{"compound": "moncheite (PtTe2)", "experimental value": "density 10.16 g/cm³ (moncheite), a = 4.01, c = 5.2 Å (CdI2 type (C6))", "method": "r2SCAN+rVV10", "ρ [g/cm^3]": 9.943, "average nearest-neighbor distance [Å]": 2.704, "lattice constant a [Å]": 4.045, "unit-cell edge length c [Å]": 5.306, "mean distance between the tellurium site and the 3 closest atoms [Å]": 2.704}
{"compound": "orthorhombic BaSrTiPbO6", "space_group": "#25", "system": "+2.4% biaxial strain in the (001) plane", "method": "HSEsol", "theoretical band gap [eV]": 2.31}
{"compound": "orthorhombic MnFePtPd", "space_group": "#47", "system": "on the lattice of MnFePtNi", "method": "DFT (PBEsol)", "magnetic moment [μB/atom]": 0.00}
{"compound": "orthorhombic YAlO3", "space_group": "#74", "system": "at 9 GPa", "experimental value": "YAlO3 (P63/mmc) at ambient pressure: volume 12.34 Å³/atom (diffraction)", "method": "PET-MAD-S 1.6 (machine-learned potential)", "V/N [Å3/atom]": 9.7}